At the LC-ωPBE level, ordered In₀.₈Ga₀.₂N (space group R3m, #160) shows a calculated maximum gap around the Fermi energy of 6.067 eV and a calculated gap between the highest occupied and lowest unoccupied levels of 6.067 eV. When In0.8Ga0.2N (alloy, P63mc) is measured, the band gap is 0.98 eV (film, 10 K, photoluminescence).
According to DFT (PBEsol), a (100)-oriented Al₃Pt surface (space group Pnma, #62) (13.7 Å film) has a work function Φ of 4.37 eV.
According to vdW-DF-cx, a Zn-on-In substitution (12-fold site) in In₅AgY (space group P4/mmm, #123) (1 in 20) has a density of states within about 0.4 eV of the Fermi energy of 0.417 states/eV per atom.
At the HSE06 hybrid DFT level, a neutral Si antisite on the Tc site in TcSi (space group P2₁3, #198) (32-atom cell) shows a density of states within about 0.4 eV of the Fermi energy of 0.451 states/eV per atom.